DFT results

crystal & symmetry & functional & remark & magnetic moment [μB/atom] & expt. \\
\hline
Ti4Rb5O6F9 & #194 & HSE06 & - & 0.00 & - \\
TiZr2Hf2C3N2 & #8 & r2SCAN & - & 0.00 & - \\
K2Mg[B6O7(OH)6]2·4H2O & #2 & r2SCAN & - & 0.00 & - \\
Mg3C4H4I6 & #147 & r2SCAN & - & 0.00 & - \\
FeNi2 & Pmma & r2SCAN & - & 1.47 & FeNi2 (alloy, Fm-3m): saturation moment per atom = 1.444 μB (2 K, SQUID) \\
Pd16BBi7 & #1 & r2SCAN & - & 0.00 & - \\
Mg3InN & Pm-3m & r2SCAN & - & 0.00 & - \\
AuHf4Te8 & P-3m1 & r2SCAN & - & 0.00 & - \\
Ti7Co2Mg5N14 & #12 & r2SCAN & - & 0.00 & - \\
Bi16AgLu15O48 & #1 & r2SCAN & - & 0.00 & - \\
Na2Ta3N4 & P63/mmc & r2SCAN & the magnetic order is undecided & 0.11 & - \\
IrTi3O & #63 & r2SCAN & - & 0.00 & - \\